First-principles data

DFT-PBEsol gives anatase TiO2 [I41/amd] (-0.8% uniaxial strain along [001]) (remark: without LO-TO splitting) an ω_max(Γ) of 615 cm-1. Measurements on unstrained TiO2 (anatase, I41/amd) find a highest zone-centre phonon of 639 cm⁻¹ (powder, Raman). rev-vdW-DF2 gives 3R-MoS2 [R3m] (+3% uniaxial strain along [0001]) an E_strain of 1.497 meV atom⁻¹ and a uniaxial stress (+ tensile, − compressive) of 1.075 GPa. hybrid DFT (HSE06) gives In4GaP4Bi [Imm2] a calculated band gap of 0.00 eV. PET-OMat-S (machine-learned potential) gives Li3GdAs2 [P-3m1] a formation energy per atom of -1.00 eV atom⁻¹. GFN1-xTB (tight binding) gives ordered Ge0.25Si0.75 [P-6m2] a V/N of 22.6 A^3/atom. TPSS gives ordered CaAl2Se0.5S3.5 [Pm] (remark: doubtful: it includes the strain energy of another functional's geometry) a formation energy per atom of -1.45 eV atom⁻¹. DFT (LDA) gives BeCa3O4 [I-42m] a V/N of 12.3 A^3/atom. DFT (r2SCAN) gives Y3SnSb4 [Pm-3m] a calculated band gap of 0.00 eV. hybrid DFT (HSE06) predicts that YAu2Si2 [I4/mmm] (+2.25% shear strain between [110] and [001]) (remark: without LO-TO splitting) has an ω_max(Γ) of 497 cm-1. DFT-PBEsol predicts that LaCu2BiO2Te2 [P4mm] has a V/N of 19.3 A^3/atom. DFT-PBEsol predicts that Ta3TiCN3 [Pm] has an electron-phonon resistivity at 300 K of 32.1 μΩ-cm. DFT (r2SCAN) predicts that BaInN [P4/nmm] has a mass density of 6.147 g/cm3, a ⟨dNN⟩ of 2.306 Å, a lattice parameter a of 4.103 Å, a c of 8.540 Å and an avg. NN distance at the Ba site (5 neighbors) of 2.883 Å. DFT-PBEsol predicts that Ba2TaNbO6 [Fm-3m] has a DOS near EF (about ±0.4 eV) of 0.251 states/eV per atom, a Hill shear modulus of 97.48 GPa, an aggregate Young's modulus Y (VRH) of 249.9 GPa, a highest zone-center phonon frequency of the computed cell of 727.5 cm-1, an excess enthalpy over a mechanical mixture of Pm-3m BaNbO3 and Pm-3m BaTaO3 of -5.341 meV atom⁻¹ and a ν_VRH of 0.282. DFT (r2SCAN) gives Mn3ZnS2Te2 [Pm] a conduction-band effective mass of 1.43 m_0. r2SCAN-L predicts that FeGa2Si [P6_3/mmc] has a formation energy per atom of 0.02 eV atom⁻¹. r2SCAN+D3(BJ) predicts that Sr2SnO4 [Cmce] (at 2.5 GPa) has a V/N of 14.4 A^3/atom. RPA@r2SCAN gives TaPt [P4/mmm] a formation energy per atom of -0.67 eV atom⁻¹. PET-MAD-S 1.6 (machine-learned potential) gives InGaBSb3 [Cm] (remark: without LO-TO splitting) an ω_max(Γ) of 529 cm-1. M11 predicts that Al2STe2 [Imm2] has a calculated smallest valence-to-conduction band gap at the same k-point of 8.018 eV. DFT (r2SCAN) predicts that Cs3Au2I [Immm] (remark: doubtful) has a directionally averaged hole effective mass (harmonic mean) of 1.265 m_0. TPSS predicts that La2PtPd [Fm-3m] has a DOS near EF (about ±0.2 eV) of 0.831 states/eV per atom and an average Fermi velocity of 5.301 10⁵ m/s. DFT (LDA) gives Mg2HgPb [Fm-3m] (remark: without LO-TO splitting) an ω_max(Γ) of 168 cm-1. hybrid DFT (HSE06) predicts that CuIn2Sn2 [Fmm2] has a calculated band gap of 0.00 eV. DFT (r2SCAN) predicts that ordered Hf0.5Ti0.5NiW [Imm2] has a mass density of 12.83 g/cm3, a ⟨dNN⟩ of 2.612 Å, a lattice parameter a of 4.991 Å, a b-axis length of 4.998 Å, a c of 7.382 Å and a Ni–neighbour distance averaged over the 6 closest atoms of 2.535 Å.